Simulation summary

MgCd5S6 (C222) / DFT-HSE06 / theoretical energy band gap 2.5 eV
TiPdHg2 (P4/mmm) / PBEsol+DMFT (remark: not the ground state) / theoretical energy band gap 0.0 eV
Ag2HgSiSe2Te2 (Cm), Cm order with 50% unlike pairs / PET-MAD-S 1.6 (machine-learned potential) / energy relative to the ordered Fmm2 structure -0.670 meV/atom
NbSrS$_{3}$ (Pm-3m, #221) / rSCAN / V/N 23 Å³ per atom
Fe2P-type palladium silicide, +2% biaxial strain in the (10-10) plane, other dimensions held / HISS / electronic density of states near the Fermi level (within about 0.2 eV) 0.160 states/eV per atom / elastic strain energy 13.60 meV/atom / mean in-plane stress (negative in compression) 7.377 GPa
CuAg (R-3m, #166) / r2SCAN+rVV10 / electronic density of states near the Fermi level (within about 0.2 eV) 0.273 states/eV per atom / ⟨v$_{F}$⟩ 12.80 10⁵ m/s
β-lead(II) oxide, at 2 GPa / DD-RSH-CAM / theoretical energy band gap 3.1 eV; vs experimental value: PbO (orthorhombic, Pbcm) at ambient pressure: band gap 2.67 eV (300 K, indirect)
MnPb2 (I4/mcm), on the lattice of MnSn2 / DFT-HSE06 / magnetic moment per atom 1.1 Bohr magnetons per atom
VLuPO (Pmma, #51), +2% biaxial strain in the (100) plane / PBEsol+DMFT / maximum dynamically screened moment of a d shell in the paramagnetic state 2.826 μB / max. d-shell μ$_{inst}$ 3.000 μB
A15 tungsten / MS1 / V/N 16 Å³ per atom; vs experimental value: volume 16.42 Å³/atom (diffraction)
SnSi$_{4}$O$_{9}$ (C2, #5), at 6 GPa / r2SCAN+rVV10 (remark: doubtful) / conduction-band effective mass 1.37 mₑ
YTlSeTe (P-6m2) / PET-OMat-S (machine-learned potential) / V/N 32 Å³ per atom
Ba$_{9}$Ge$_{4}$O (I4/m, #87), +1.5% uniaxial strain along [001] / DFT-HSE06 / V/N 37 Å³ per atom
Bi$_{2}$CoLa$_{4}$ (Cmmm, #65) / DFT-HSE06 / V/N 31 Å³ per atom
ReSnF$_{6}$ (R-3, #148) / DFT (LDA) (remark: doubtful: it includes the strain energy of another functional's geometry) / E$_{form}$ -2.2 eV/atom
MoVS$_{2}$Se$_{2}$ (R3m, #160) / HSE06+D3(BJ) / magnetic moment per atom 0.2 Bohr magnetons per atom
Tl$_{2}$GaFe$_{3}$ (P4/mmm, #123) / DFT-HSE06 / theoretical energy band gap 0.0 eV
PbGe$_{2}$Se$_{3}$ (P2$_{1}$/m, #11) / PET-OMat-S (machine-learned potential) / V/N 28 Å³ per atom
Bi$_{2}$ZnMgPd$_{8}$Mn$_{4}$ (C2/m, #12) / DFT-r2SCAN / polycrystalline longitudinal sound velocity 3.897 km s⁻¹ / transverse sound velocity v$_{t}$ of the polycrystalline aggregate 1.687 km s⁻¹ / elastic-constant Debye temperature T$_{D}$ 223.1 K
MnBaS$_{2}$O$_{8}$ (R-3, #148) / DFT-r2SCAN / V/N 13 Å³ per atom
Cd$_{2}$Ca$_{5}$ (C2/c, #15) / MACE-MPA-0 (machine-learned potential) (remark: doubtful: it relaxed to a cell whose proportions differ from the given one's by over 8%) / V/N 35 Å³ per atom
Sn$_{2}$Co$_{2}$Cu (Pmma, #51), -0.8% biaxial strain in the (100) plane / DFT-PBEsol / magnetic moment per atom 0.1 Bohr magnetons per atom
Ti$_{3}$SrO$_{7}$ (P2$_{1}$/m, #11), -1% uniaxial strain along [100] / DFT-r2SCAN / theoretical energy band gap 2.8 eV
Hg4ZnSeTe4 (R3m), +1% uniaxial strain along [0001], other dimensions held / DFT-HSE06 / theoretical energy band gap 0.0 eV